Calculated properties

When ZrO2 (monoclinic, P21/c) is measured, the mean surface energy is 3.4 J/m² (surface enthalpy, anhydrous surface, averaged over facets, calorimetry on nanoparticles). rigid-ion Morse (force field) predicts that monoclinic ZrO$_2$(010) surface in P2$_1$/c (13.1 Å film) has a surface energy of 3.88 J/m2. In experiments on NbPS (Immm), a = 3.438, b = 4.725, c = 11.88 Å (diffraction, on the paper's own axes) and the density is 5.29 g/cm³ (powder). DFT (PBE) predicts that NbPS in Immm has a lattice constant a of 3.452 Å, a lattice constant b of 4.728 Å, a lattice constant c of 11.99 Å, a density of 5.294 g/cm³, a mean distance to the nearest neighbour of 2.478 Å and a shortest distance between two atoms of 2.247 Å.